DFT results

crystal  space group  system  experimental value  functional  remark  volume [Å³/atom]
hexagonal YCu3B2 (yttrium copper boride)  P6/mmm  -  -  SevenNet-0 (machine-learned potential)  -  12.3
orthorhombic Al4GaNP4  Imm2  [001] axis strained uniaxially by +1%  -  GFN1-xTB (tight binding)  -  19.8
hexagonal Nb3AlN2 (niobium aluminum nitride)  P63/mmc  under biaxial strain of -2% in the (0001) plane  -  GGA-PBEsol  -  12.6
tetragonal W-Co-Pd-Cu compound W2CoPd4Cu  P4/mmm  -  -  EAM (force field)  -  14.7
orthorhombic LaSc3S6 (lanthanum scandium sulfide)  Imm2  -  -  MACE-MPA-0+D3(BJ) (machine-learned potential)  -  21.8
CdI2-type stannic selenide  -  -  volume 25.64 Å³/atom (diffraction)  CHGNet 0.3.0+D3(BJ) (machine-learned potential)  doubtful: it relaxed to a cell whose proportions differ from the given one's by over 8%  24.6
tetragonal lanthanum orthovanadate  I41/amd  under biaxial strain of +0.75% in the (001) plane  unstrained LaVO4 (P21/c): volume 13.90 Å³/atom (293 K, diffraction)  CHGNet 0.3.0 (machine-learned potential)  -  15.7
tetragonal triniobium aluminide  P4/mmm  -  -  GGA-PBEsol  -  17.0
monoclinic Sn2Zn3Se2Te3  C2/m  -  -  PET-OMAD-S (machine-learned potential)  -  24.0
cubic CaTiO3  Pm-3m  -  CaTiO3 (Pnma): volume 11.17 Å³/atom (298 K, diffraction)  rigid-ion Morse (force field)  -  11.4
C22H14N2  P21/c  at 3 GPa  C22H14N2 (P21/c) at ambient pressure: volume 9.59 Å³/atom (293 K, diffraction)  rVV10  -  8.1
tetragonal germanium disulphide  P42/nmc  -  GeS2 (I-42d): volume 22.88 Å³/atom (diffraction)  r²SCAN+D3(BJ)  -  22.2
rhombohedral HfV3O6 (hafnium vanadium oxide)  R-3  under biaxial strain of -0.8% in the (0001) plane  -  PET-MAD-S 1.6 (machine-learned potential)  -  12.0
tetragonal In5GaP2As4  P4mm  -  -  GGA-PBEsol  -  21.3
In4GeSb2Te  I-42m  -  -  GGA-PBEsol  -  33.5
LiNbO3-type TiMnO3  -  pressure: 2.5 GPa  TiMnO3 (R-3) at ambient pressure: volume 10.89 Å³/atom (diffraction)  rigid-ion Morse (force field)  -  10.6
monoclinic Ba2SrO3 (barium strontium oxide)  C2/m  C2 ordering  -  r²SCAN  -  19.9
LiLuNiPb  F-43m  +0.5% biaxial strain in the (001) plane  -  MACE-MPA-0+D3(BJ) (machine-learned potential)  -  16.7
laitakarite (Bi4Se3)  R-3m  +1.2% uniaxial strain along [0001]  unstrained Bi4Se3 (R-3m): volume 30.08 Å³/atom (diffraction)  HSE06+D3(BJ)  -  28.9
orthorhombic Ti-Co compound Ti3Co5  Cmmm  -  -  GGA-PBEsol  -  11.7
W2CoIr  Pmma  -1.5% biaxial strain in the (010) plane  -  GGA-PBEsol  -  13.6
AlB2-type chromium diboride  P6/mmm  -  volume 7.82 Å³/atom (diffraction)  HSEsol  doubtful  7.7
rhombohedral Nb-Co compound Nb7Co6  R-3m  pressure: 8 GPa  -  r²SCAN  -  13.6
monoclinic Al7N2P2As3  Cm  -  -  r²SCAN  -  17.8
orthorhombic PbCd2STe2  Imm2  under biaxial strain of +0.5% in the (001) plane  -  PET-OMAD-S (machine-learned potential)  -  34.3
ZrB12  Fm-3m  -  volume 7.81 Å³/atom (140 K, diffraction)  SCAN+rVV10  -  7.7
orthorhombic CaCu2O3 (calcium copper oxide)  Pmmn  [100] axis strained uniaxially by -3%  -  SG4  -  12.0
trigonal ordered Mg0.5Zn0.5Te  P3m1  -  -  PET-OMat-S (machine-learned potential)  -  32.0
monoclinic Ag-Co-Cu-Al compound AgCo2Cu2Al5  C2/m  -  -  r²SCAN  -  13.8
tetragonal Fe-Pt-Ni compound FePt4Ni4  I4/mmm  [100] axis strained uniaxially by -1.6%  -  EAM (force field)  -  12.3
MgZn7O8  Cm  -  -  rigid-ion Morse (force field)  -  11.7
rhombohedral Sc-Ru-Au-Ga compound Sc4RuAu2Ga  R-3m  -  -  r²SCAN+rVV10  -  18.3